First-principles data

- hexagonal iron(II) sulfide (FeS) (P6_3/mmc): MACE-MPA-0 (machine-learned potential) atomic volume 12.4 Å³/atom; vs expt.: FeS (P-62c): volume = 15.10 Å³/atom (diffraction)
- trigonal Ag2CdSTe (P3m1): PET-OMat-S (machine-learned potential) atomic volume 25.2 Å³/atom